Calculated properties

HSE predicts that NiAl15W8O48 [P312] has a highest magnetic moment on any atom of 2.12 μ_B and a μ$_{0M}$ of 0.05 T.
r²SCAN predicts that Co$_{13}$Cu$_{2}$ [P-1, triclinic] has a shear modulus of elasticity of 80 GPa and a Young's modulus of elasticity of 212 GPa.
RPBE gives a (11-2) slab of Ge$_{2}$Pd$_{5}$ [C2/c, monoclinic] a surface energy of 0.85 J m⁻².
r2SCAN+rVV10 gives CV$_{2}$Zr [Cmmm, orthorhombic] (remark: the magnetic order is undecided) a highest magnetic moment on any atom of 0.20 μ_B, a μ$_{0M}$ of 0.00 T, a magnitude of the spin polarization at the Fermi level of 0.00 % and an E(lowest non-FM order) − E(FM) of -1 meV per magnetic atom.
LDA predicts that N$_{5}$Sc$_{4}$Zr [Immm, orthorhombic] has a net spin moment of 0.00 μB per atom.
HSE06 with spin-orbit coupling where it matters, averaged at 300 K, over all directions predicts that P$_{4}$SiSnZn$_{2}$ [I-4, tetragonal] has a HSE06 mean hole effective mass m$_{h}$* of 0.56 m0.
r2SCAN+rVV10 predicts that the (110) surface of Ti6ON2 [Pnnm] has a surface energy of 2.69 J m⁻².
r²SCAN predicts that two-layer pseudowollastonite (CaO$_{3}$Si) has a total (electronic + ionic) dielectric constant of 9.1. When it is measured, the static permittivity is 6.82 (α, ceramic, microwave frequency).
r2SCAN+U predicts that CrO$_{6}$TeY [P-31c, trigonal] has a K$_{0}$ of 162 GPa.
r2SCAN+U predicts that CoIn$_{11}$Mo$_{12}$O$_{48}$ [Cm, monoclinic] has a highest magnetic moment on any atom of 2.58 μ_B, a μ$_{0M}$ of 0.11 T and an E(lowest non-FM order) − E(FM) of -2 meV per magnetic atom.
DD-RSH-CAM with spin-orbit coupling gives NZP-type As$_{3}$O$_{12}$RbZr$_{2}$ a calculated E$_{g}$ of 8.91 eV.
r²SCAN gives Cu$_{2}$LiSi [Fm-3m, cubic] a net spin moment of 0.00 μB per atom.
r²SCAN predicts that triclinic Al$_{11}$Mn$_{4}$ has a K$_{0}$ of 92 GPa.
the study of doping limits (r2SCAN, against HSE06's band edges) predicts that Bi$_{2}$O$_{12}$S$_{3}$ [C2/c, monoclinic] has an n-type Fermi-level pinning position below the conduction band edge of 2.11 eV and a lowest Fermi level attainable by p-type doping, referenced to the VBM of 1.78 eV.
r2SCAN+rVV10 predicts that Fe$_{2}$Hf$_{3}$Si$_{3}$ [Cmcm, orthorhombic] has a highest magnetic moment on any atom of 1.82 μ_B, a μ$_{0M}$ of 0.00 T, a magnitude of the spin polarization at the Fermi level of 0.00 % and an E(lowest non-FM order) − E(FM) of -50 meV per magnetic atom.
r2SCAN+rVV10 gives wurtz-stannite Cu$_{2}$MgSe$_{4}$Si a volume of 21.7 Å3/atom. Experiment gives it a volume of 21.98 Å³/atom (293 K, diffraction).
r2SCAN+rVV10 predicts that Hg₄SSeTe₂ [I4̄] has a formation energy per atom of -0.18 eV per atom.
r²SCAN predicts that CoY$_{3}$ [Pnma, orthorhombic] has a degree of elongation of the equilibrium particle shape of 1.09, a Wulff shape flatness of 1.11, a proportion of the equilibrium particle surface occupied by the dominant facet type of 23 %, a Wulff-shape surface energy Σγ_hkl A$_{hkl}$/ΣA_hkl of 1.06 J m⁻², a formation energy E$_{f}$ of 5 nm NPs of 0.189 eV per atom and a sphericity of the Wulff shape of 0.96.
r2SCAN+rVV10 predicts that the (110) surface of La3PtI3 [I4132] has a surface energy of 0.52 J m⁻².
r2SCAN+rVV10 gives BaBi$_{3}$Sr [Pnna, orthorhombic] a volume of 36.8 Å3/atom.
r2SCAN+rVV10 predicts that PtGeTe [P213] has a volume of 20.6 Å3/atom.
r²SCAN gives a neutral Ge vacancy in NiGeO3 [R-3] (Ge-rich) an E$_{f}$ of 8.02 eV.
r²SCAN gives Au$_{2}$BiIn [Pm, monoclinic] a shear modulus of elasticity of 15 GPa and a Young's modulus of elasticity of 43 GPa.
optB86b-vdW gives Pb2La4I3 [P-3m1] a volume of 37.8 Å3/atom.
r²SCAN predicts that Co$_{3}$O$_{8}$V$_{2}$ [Cmce, orthorhombic] has a volume of 10.8 Å3/atom. In experiments on it, the volume is 11.07 Å³/atom (diffraction).
HSE predicts that CuGaHg$_{2}$Se$_{4}$ [I-42m, tetragonal] has a calculated E$_{g}$ of 0.45 eV.
r2SCANh predicts that PbZn4Ti5O16 [Cm] has a formation energy per atom of -2.49 eV per atom.
r²SCAN predicts that a (110) slab of CuV$_{2}$ [Immm, orthorhombic] has a surface energy of 2.06 J m⁻².
r²SCAN predicts that the (112) surface of LaPd2GaSi [P4/nmm] has a surface energy of 1.15 J m⁻².
r2SCAN+U, with HSE06's ε∞ predicts that pyrophanite (MnTiO3) [R-3] has a highest optical phonon frequency for q → 0 including the nonanalytic term of 763 cm^-1.
r²SCAN predicts that full-Heusler Ga$_{2}$IrLi has a formation energy per atom of -0.53 eV per atom.
HSE06+D3 predicts that Bi2OS2 [P4/nmm] has a calculated E$_{g}$ of 1.21 eV. Experiment gives it an optical gap of 0.99 eV (from a Tauc plot that assumes a direct transition, at an unstated temperature, by diffuse reflectance, on a powder).